Calculated properties

compound	theory	mean atomic volume [A^3/atom]	measured
cubic perovskite NaNbO3	r2SCAN meta-GGA	12.3	volume 12.24 Å³/atom (diffraction)